crystal; symmetry; case; method; remark; result; expt.
cubic Ca7MgPd; F-43m; -; r2SCAN; the magnetic order is undecided; "maximum magnetic moment on an individual atom 0.08 μB; net magnetization 0.01 T; spin polarization ratio at the Fermi energy (absolute value) 6 %"; -
orthorhombic LaAlN2; Pna2_1; -; r2SCAN; -; static relative permittivity 19; -
trigonal Nb4C3O2; P-3m1; -; r2SCAN; -; magnetization M 0.0 Bohr magnetons per atom; -
GeTe; R-3m; -; r2SCANh; -; computed band gap 0.5 eV; GeTe (amorphous): optical gap 0.7 eV (amorphous)
Mg3W2Mo3N10; R3m; -; r2SCAN; -; "G 212 GPa; elastic modulus 512 GPa"; -
BaHf(BO3)2; R-3; -; r2SCAN; -; magnetization M 0.0 Bohr magnetons per atom; -
tetragonal TlGeTe2 (110) surface; I4/mcm; -; r2SCAN+rVV10; -; γ_surf 0.3 J m⁻²; -
hexagonal Sc2Tc3Ni; P6_3/mmc; -; r2SCAN; -; "maximum magnetic moment on an individual atom 0.21 μB; net magnetization 0.06 T; spin polarization ratio at the Fermi energy (absolute value) 3 %; min(E_non-FM) − EFM 5 meV per magnetic atom"; -
orthorhombic LiCuAs2; Pna2_1; temperature: 300; r2SCAN; -; lattice thermal conductivity along the c axis at 300 K (BTE, r2SCAN) 3.99 W/m·K; -
tetragonal Ba2NbVO6; I4/mmm; -; Boltzmann equation in the hybrid HSE06; -; "off-diagonal fraction κOD/κL at 300 K from phonon Boltzmann transport at the HSE06 level 6.95 %; mean relative phonon linewidth at 300 K (BTE, HSE06) 2.30 %"; -
tetragonal Ta5Sb4; I4/m; -; r2SCAN; -; "G 58 GPa; elastic modulus 148 GPa"; -
RaNbO3; Pm-3m; (310) surface; r2SCAN; -; γ_surf 1.3 J m⁻²; -
LiCuO2; C2/m; -; r2SCAN; -; "G 49 GPa; elastic modulus 125 GPa"; -
tetragonal Ag2InGaTe4; I-42m; temperature: 300; r2SCAN+rVV10; -; "LTC in the direction of easiest heat flow at 300 K from the phonon Boltzmann equation at the r2SCAN level 1.61 W/m·K; isotope-pure κph at T = 300 K, averaged over directions (BTE, r2SCAN) 1.45 W/m·K; four-phonon scattering rate of heat-carrying phonons normalized to their total rate at 300 K (Boltzmann equation, r2SCAN functional) 33.1 %; κ-weighted median phonon MFP (r2SCAN, BTE, 300 K) 16.3 nm; r2SCAN-BTE κl ∥ a at 300 K 1.61 W/m·K; b-axis κl at T = 300 K obtained by solving the BTE with the r²SCAN functional 1.61 W/m·K"; -
trigonal Be4GeTe5; P3m1; temperature: 300; r2SCAN+rVV10; -; "LTC in the direction of easiest heat flow at 300 K from the phonon Boltzmann equation at the r2SCAN level 16.10 W/m·K; isotope-pure κph at T = 300 K, averaged over directions (BTE, r2SCAN) 13.87 W/m·K; four-phonon scattering rate of heat-carrying phonons normalized to their total rate at 300 K (Boltzmann equation, r2SCAN functional) 12.8 %; κ-weighted median phonon MFP (r2SCAN, BTE, 300 K) 49.1 nm; r2SCAN-BTE κl ∥ a at 300 K 16.10 W/m·K; b-axis κl at T = 300 K obtained by solving the BTE with the r²SCAN functional 16.10 W/m·K"; -
cubic Lu3Al2B3O12; Ia-3d; -; r2SCAN; -; bulk modulus 239 GPa; -
monoclinic Na3Mg3Sc3TeSe8; Cm; -; HSE06; -; computed band gap 2.3 eV; -
cubic Mg4B6O12S; I-43m; -; r2SCAN; -; V/N 10 Å³ per atom; -
cubic thulium monotelluride; Fm-3m; -; r2SCAN+rVV10; 4f moments left out; magnetization M 0.0 Bohr magnetons per atom; -
monoclinic NiPt3Si4 (012) surface; P2_1/m; spin-unpolarized; r2SCAN; -; work function 5.0 eV; -
calciotantite (CaTa4O11); -; -; r2SCAN; -; enthalpy of formation -3.2 eV per atom; -
cubic dinickel boride; Fm-3m; -; r2SCAN; -; bulk modulus 248 GPa; Ni2B (I4/mcm): bulk modulus 236.8 GPa (powder, high-pressure X-ray diffraction)
monoclinic Tl2Sb2O(PO4)2; P2_1/c; -; r2SCAN; -; bulk modulus 17 GPa; -
cubic Cu2WO4; Fd-3m; -; PBEsol; -; enthalpy of formation -1.2 eV per atom; -